DFT results

ScRuIn, (10-10) film, about 11 Å thick (on the ordered crystal's own axes), with Cd for the outermost In by optB88-vdW => electronic DOS in a window of about ±0.2 eV centered on the Fermi energy 0.751 states/eV per atom
NbSi6Ti5 in Immm, orthorhombic by DFT-PBEsol => electronic DOS in a window of about ±0.4 eV centered on the Fermi energy 0.595 states/eV per atom
3R-CuInO2, Lu_In center, 1 out of 7 by DFT-HSE06 (remark: doubtful: it includes the strain energy of another functional's geometry) => energy of substitution -4.92 eV
IrMo3Pt2 in P2/m, monoclinic by PET-OMAD-S (machine-learned potential) => ΔHf -0.35 eV/atom
FeO6Pd2, Pt_Pd center in a sheet, 1 out of 8 by r2SCAN+rVV10 (remark: doubtful: the cells may be in different spin or electronic states, so their differences needn't come from the stated change) => E_vac − EF 7.11 eV
Ca3Co4Ga2 in C2/m, monoclinic by DFT-HSE06 => electronic DOS in a window of about ±0.2 eV centered on the Fermi energy 0.316 states/eV per atom, spin polarization around the Fermi energy 28.58 %, largest on-site spin moment 1.875 Bohr magnetons
AgAlO2 in Pna21, orthorhombic, Ga_Al center, 1 out of 8 by DFT-HSE06 => calculated largest eigenvalue gap in the neighborhood of the Fermi level 2.312 eV, calculated HOMO-LUMO energy gap ΔEHL 2.312 eV; vs measured: undoped AgAlO2 (Pna21): band gap = 2.83 eV
BaBi4Mg2Sr in I4mm, tetragonal by HISS (remark: doubtful: the k-points may have missed a band edge, or a crossing of bands) => calculated largest eigenvalue gap in the neighborhood of the Fermi level 0.232 eV, calculated HOMO-LUMO energy gap ΔEHL 0.232 eV